{"compound": "monoclinic Ga3Si5Zr4", "space_group": "Cm, #8", "method": "PBEsol", "DOS near EF (about ±0.4 eV) [states/eV per atom]": 0.361, "Voigt–Reuss–Hill shear modulus [GPa]": 91.18, "aggregate Young's modulus Y (VRH) [GPa]": 220.7, "Poisson's ratio (Voigt–Reuss–Hill average)": 0.210, "polycrystalline longitudinal sound velocity [km/s]": 6.513, "vt (polycrystal) [km/s]": 3.946}
{"compound": "AcHgO6I", "space_group": "P312", "system": "+3% biaxial strain in the (10-10) plane", "method": "HSE06", "theoretical minimum direct band gap [eV]": 3.016}
{"compound": "monoclinic Ag4PbS6Si", "space_group": "Cm, #8", "method": "HSE06", "theoretical energy gap [eV]": 0.90}
{"compound": "tetragonal CGe3", "space_group": "P-4m2, #115", "method": "r2SCAN", "theoretical energy gap [eV]": 0.00}
{"compound": "orthorhombic AlZn2", "space_group": "Cmmm, #65", "method": "LDA (VWN)", "theoretical energy gap [eV]": 0.00}
{"compound": "hexagonal AsCZr2", "space_group": "P63/mmc, #194", "method": "rev-vdW-DF2", "cell volume per atom [A^3/atom]": 16.4}
{"compound": "orthorhombic Ni2SnZr2", "space_group": "Cmmm, #65", "system": "(010)-plane biaxial strain: -0.75%", "experimental value": "unstrained Ni2SnZr2 (P4/mbm): volume = 17.05 Å³/atom (diffraction)", "method": "r²SCAN+SOC", "cell volume per atom [A^3/atom]": 17.4}
{"compound": "LaPbSOCl", "space_group": "Pm", "method": "HSE06", "average bond length from O to its 4 closest atoms [Å]": 2.481, "average bond length from S to its 4 closest atoms [Å]": 2.825}
{"compound": "cubic Pb3Te4Zn", "space_group": "P-43m, #215", "method": "PBEsol", "formation energy from the elements [eV/atom]": -0.12}
{"compound": "Ba2CaSbBr2Cl", "space_group": "P4/mmm", "method": "PET-OMAD-S (machine-learned potential)", "formation energy from the elements [eV/atom]": -1.82}
{"compound": "orthorhombic CdHg3Se5Zn", "space_group": "Imm2, #44", "system": "pressure: 2 GPa", "method": "vdW-DF-cx+U", "cell volume per atom [A^3/atom]": 26.6}
{"compound": "tetragonal Ca2LaLu", "space_group": "P4mm, #99", "method": "LDA", "formation energy from the elements [eV/atom]": 0.07}
{"compound": "trigonal AgBr6Cu", "space_group": "P312, #149", "method": "LDA", "remark": "without LO-TO splitting", "highest optical phonon frequency at Γ [cm^-1]": 190}
{"compound": "orthorhombic Ga2InPd3Rh3Zn3", "space_group": "Cmm2, #35", "system": "pressure: 8 GPa", "method": "r2SCAN", "softest optical mode frequency at q = 0 (negative if unstable) [cm^-1]": 67.42}
{"compound": "tetragonal BaPtSr", "space_group": "I4mm, #107", "method": "WC", "DOS near EF (about ±0.2 eV) [states/eV per atom]": 0.631}
{"compound": "monoclinic niobium diphosphide", "space_group": "C2/m, #12", "system": "(001)-plane biaxial strain: -1%", "method": "PET-OMat-S (machine-learned potential)", "cell volume per atom [A^3/atom]": 16.1}